compound; symmetry; system; experimental value; theory; remark; result
Zr9WMn3Ni; P6_3/mmc, No. 194; -; -; DFT (PBE); -; max. atomic spin moment m_s 0.000 μ_B
TiCrO4; Pmn2_1, No. 31; +0.75% shear, axes [010] and [001]; -; hybrid DFT (HSE06); -; max. atomic spin moment m_s 1.736 μ_B
Li2Co2O3; P4_32_12, No. 96; -; -; DFT (r2SCAN); -; max. atomic spin moment m_s 2.480 μ_B
2H-BaMnO3; P6_3/mmc, No. 194; -; ordered moment = 1.31 μB (for Mn, 1.7 K, neutron powder diffraction); LDA (VWN); not the ground state; max. atomic spin moment m_s 2.546 μ_B
Mn5Fe5Si6; Amm2, No. 38; -; -; DFT (PBE); -; max. atomic spin moment m_s 2.800 μ_B
MnSe; I-4m2, No. 119; under biaxial strain of -2% in the (110) plane; -; DFT (PBE); -; "max. atomic spin moment m_s 4.000 μ_B; elastic strain energy 2.570 meV per atom; avg. in-plane stress (+ = tension) -0.803 GPa"
NiCl2; -; sheet, +1.2% biaxial strain in its plane; -; PBE+U; -; "max. atomic spin moment m_s 1.705 μ_B; elastic strain energy 1.968 meV per atom; average in-plane stress σ_2D (+ tensile, − compressive) 0.706 N/m"
InCrBr3; P2_1/c, No. 14; under biaxial strain of -0.5% in the (001) plane; -; r²SCAN+rVV10; -; max. atomic spin moment m_s 3.784 μ_B
MnZnTe2; Cm, No. 8; under biaxial strain of +1.5% in the (010) plane; -; hybrid DFT (HSE06); -; max. atomic spin moment m_s 4.447 μ_B
rutile-type NiF2; -; +0.8% [110] uniaxial strain; unstrained NiF2 (P42/mnm): ordered moment = 1.99 μB (for Ni, at a low temperature); PBEsol+U; -; max. atomic spin moment m_s 1.823 μ_B
NaFeO2; C2/m, No. 12; -; NaFeO2 (β, Pna21): ordered moment = 4.2 μB (for Fe, 290 K); DFT (r2SCAN); -; max. atomic spin moment m_s 4.055 μ_B
CrVO4-type PVO4; Cmcm, No. 63; in the ferromagnetic phase; PVO4 (Cmcm): ordered moment = 0.8 μB (for V, at 2 K, by neutron diffraction, on a powder); LDA+U; -; max. atomic spin moment m_s 1.859 μ_B
VO2; Fm-3m, No. 225; -; -; HSEsol; -; max. atomic spin moment m_s 1.214 μ_B
NiP2GeSe6; C2, No. 5; -; -; rev-vdW-DF2; -; max. atomic spin moment m_s 1.078 μ_B
Li6CuCrF12; R-3, No. 148; -; -; PBE+U; -; max. atomic spin moment m_s 2.900 μ_B
Sb2Sr2ZnFe2O8; I4/mmm, No. 139; -; -; optB88-vdW; -; max. atomic spin moment m_s 2.475 μ_B